Simulation summary

Compound; Symmetry; System; lab value; Method; Remark; net spin moment [μ_B/atom]
cubic Rb2LiMoF6; No. 225; -; -; DFT (r2SCAN); -; 0.30
tetragonal CrCu3As2; No. 115; -; -; r2SCAN+SOC; -; 0.42
LiRuF6; P312; -1.2% biaxial strain in the (0001) plane; -; DFT (LDA); -; 0.38
tetragonal TaVCr4Ga2; No. 139; -; -; DFT (r2SCAN); doubtful; 0.93
tetragonal Sr2IrNiO6; No. 87; -; -; DFT-PBEsol; -; 0.47
CrIn2SbO8; Cmmm; -; -; DFT (r2SCAN); -; 0.08
V3HfCN3; I4mm; on the lattice of Ti3HfCN3; -; DFT (r2SCAN); -; 0.52
ε-Mn4N; -; at 12 GPa; Mn4N (ε, Pm-3m) at ambient pressure: saturation moment per atom = 0.234 μB (77 K); PBEsol+SOC; doubtful; 0.15
rhombohedral ZnRhF6; No. 148; (0001) in-plane biaxial strain of +1.6%; -; hybrid DFT (HSE06); -; 0.12
tetragonal Fe2PtPd; No. 123; -; -; DFT (r2SCAN); -; 1.77
Mn2P; P4/nmm; -; -; LAK; not the ground state; 1.76
tetragonal EuNiGe3; No. 107; -; saturation moment per atom = 1.4 μB (BaNiSn3-type tetragonal, single crystal, in a saturating field, 1.8 K, single-crystal magnetisation); PBEsol+U+SOC; -; 1.38